DFT results

Experimentally, CuSc (Pm-3m) has a band gap of 0 eV (CsCl type, a metal, no gap).
Task: estimate the PBEsol+SOC result for CsCl-type CuSc.
Answer: computed E_gap 0.0 eV

Experiment gives unstrained Si3N4 (amorphous) a band gap of 5.0 eV (stoichiometric).
Q: What does HSE06@PBE give for willemite-II trisilicon tetranitride (space group I-43d) (uniaxial [111] strain of -1.2%)?
A: The computed E_gap is 5.4 eV.

Task: estimate the HSE06 hybrid DFT result for orthorhombic ordered AuTa0.5Nb0.5S3 (space group Pmc21).
Answer: computed E_gap 0.9 eV

Q: What does DFT (PBEsol) give for HfGeO4 (space group P4/mmm) (on the lattice of HfZrO4)?
A: The computed E_gap is 0.0 eV.

Q: What does PBE0 give for hexagonal Ba2CsPI2 (space group P-6m2) (constrained to the CsBa2PBr2 lattice)?
A: The computed E_gap is 2.4 eV.

When AlGaO3 (alloy, R-3c) is measured, the band gap is 6.45 eV (film, XPS energy-loss onset).
Q: What does DFT (PBEsol) give for monoclinic AlGaO3 (space group Cm)?
A: The computed E_gap is 3.2 eV.

Measurements on Cu2WS4 (I-42m) find an optical gap of 2.1 eV (roughly, at an unstated temperature, by diffuse reflectance, on a powder).
Task: estimate the LDA (VWN) result for P-copper tungsten sulfide.
Answer: computed E_gap 1.2 eV

Task: estimate the PBE0@PBE result for AgAuF4 (space group I4/mcm) (-1% biaxial strain in the (001) plane).
Answer: computed E_gap 3.8 eV

In experiments on MoBi2O6 (γ, Pca21) at ambient pressure, the optical gap is 2.7 eV.
Task: estimate the DFT (PBE) result for orthorhombic MoBi2O6 (space group Cmce) (P = 8 GPa).
Answer: computed E_gap 0.0 eV

In the lab, SiO2 (P42/mnm) shows an optical gap of 8.75 eV (single crystal, 290 K, optical absorption threshold).
Task: estimate the GW (G0W0 from LDA) result for stishovite (SiO2) (space group P42/mnm).
Answer: computed E_gap 8.0 eV

Q: What does GW (G0W0 from PBE) give for tetragonal ordered Hf0.25Zr0.75O2 (space group P-4m2)?
A: The computed E_gap is 5.7 eV.

Task: estimate the PBE0@PBE result for tetragonal ordered Hf0.5Zr0.5O2 (space group I41/a).
Answer: computed E_gap 7.0 eV

Q: What does DFT (PBE) give for cubic HgCu3C (space group Pm-3m) (ε_biax = +2.4% in the (001) plane)?
A: The computed E_gap is 0.0 eV.

In the lab, OsSi (P213) shows a band gap of 0.34 eV (cubic).
Q: What does RPBE give for FeSi-type OsSi (space group P213)?
A: The computed E_gap is 0.5 eV.

Task: estimate the DFT-LDA result for monoclinic CoIrMn3Mo3 (space group Pm) (constrained to the Mo3Mn3IrPt lattice).
Answer: computed E_gap 0.0 eV

Task: estimate the DFT (PBE) result for Li2PtZn (space group P4/mmm).
Answer: computed E_gap 0.0 eV

Q: What does DFT (PBE) give for hexagonal NiCrAs (space group P-62m) (ε_biax = -1.2% in the (0001) plane)?
A: The computed E_gap is 0.0 eV.

As measured, Si0.5Ge0.5 (alloy, amorphous) has an optical gap of 1.43 eV (film, hydrogenated a-Si,Ge:H, about 50 at.% Ge, magnetron sputtered, Tauc plot).
Q: What does HSE06@PBE give for zincblende Si0.5Ge0.5 (space group F-43m)?
A: The computed E_gap is 1.1 eV.

Q: What does DFT-LDA give for trigonal AlGa2P3 (space group P3m1)?
A: The computed E_gap is 1.4 eV.

Q: What does HSE06@PBE give for monoclinic NbTaO5 (space group Cm) (-2.25% equibiaxial strain in (001), other strain components zero)?
A: The computed E_gap is 4.9 eV.

Task: estimate the HSEsol result for a sheet of PtZrSnSe6.
Answer: computed E_gap 1.4 eV

Task: estimate the DFT (PBE) result for hexagonal ordered InGa0.5Al0.5S3 (space group P-6m2).
Answer: computed E_gap 0.2 eV

Task: estimate the DFT (PBEsol) result for tetragonal ordered Hf0.75Zr0.25O2 (space group P-4m2) (+3% equibiaxial strain in (100), other strain components zero).
Answer: computed E_gap 4.2 eV

Task: estimate the HSE06@PBE result for monoclinic SnPbK2O3 (space group C2) (+2% equibiaxial strain in (001), other strain components zero) (remark: doubtful: the step to a band edge, which was taken from another method's bands, may not hold here).
Answer: computed E_gap 2.0 eV